Simulation summary

| crystal | space group | case | functional | volume [Å^3/atom] | experimental value |
|---|---|---|---|---|---|
| LiLa2RuO6 | P21/c | -1.5% biaxial strain in the (010) plane | PBE | 12.5 | unstrained LiLa2RuO6 (P21/c): volume 12.20 Å³/atom (diffraction) |